compound	space group	observed	method	remark	result
GdPdAuIn	P4/nmm	-	r2SCAN	-	formation energy -0.77 eV atom⁻¹
Ag2PdI6	P-31m	-	HSE06	-	calculated direct band gap 0.75 eV
NdZn	Cmcm	-	r2SCAN	4f moments left out	magnetic moment 0.00 μ_B/atom
K6Ti2S9	P2	-	r2SCAN+rVV10	-	calculated band gap 1.30 eV
HeSiO2	R32	-	PBE0	-	formation energy -2.19 eV atom⁻¹
SrIr2B2	Fddd	volume 15.19 Å³/atom (diffraction)	PBE	-	V/N 15.5 Å³/atom
Hf2Br3Cl3	Pmmn	-	r2SCAN+rVV10	-	crystal density 5.17 g/cm³; formation energy with respect to competing phases 31 meV/atom; cohesive energy (E_coh) 4.47 eV atom⁻¹
ScNiIrGa4	P4/mmm	-	r2SCAN	-	crystal density 9.03 g/cm³; cohesive energy (E_coh) 4.51 eV atom⁻¹; N(EF) 0.258 per eV per atom
Cu2ZnCl4	I-4	-	r2SCAN	-	calculated band gap 1.73 eV
YMnGa	P4/nmm	-	r2SCAN	-	magnetic moment 0.00 μ_B/atom
Cs2Ag2SnS4	Fddd	-	PBE	-	formation energy -0.71 eV atom⁻¹
TaO2Cl	P4/mmm	-	r2SCAN+rVV10	-	calculated band gap 3.00 eV